DFT results

| Crystal | Symmetry | Functional | Remark | Volume [Å³/atom] | experiment |
|---|---|---|---|---|---|
| HgPbCl6 | R-3 | r2SCAN+D3(BJ) | - | 26.0 | - |
| Ta | Pm-3n | PET-OMAD-S (machine-learned potential) | - | 18.0 | Ta (P-421m): volume = 18.44 Å³/atom (295 K, diffraction) |
| TiNi2P2 | P-3m1 | mBEEF | - | 13.1 | - |
| In2Al5As4Sb3 | R3m | GGA-PBEsol | - | 26.9 | - |
| Ca2HfVSb4 | P2/m | HSE | - | 27.2 | - |
| RbTlGe2Cl6 | R3 | r²SCAN | doubtful: it relaxed to a cell whose proportions differ from the given one's by over 8% | 31.0 | - |
| Nb3CN2 | Amm2 | r²SCAN | - | 11.7 | - |
| CuGaSiO4 | Imma | MACE-MPA-0 (machine-learned potential) | - | 10.3 | - |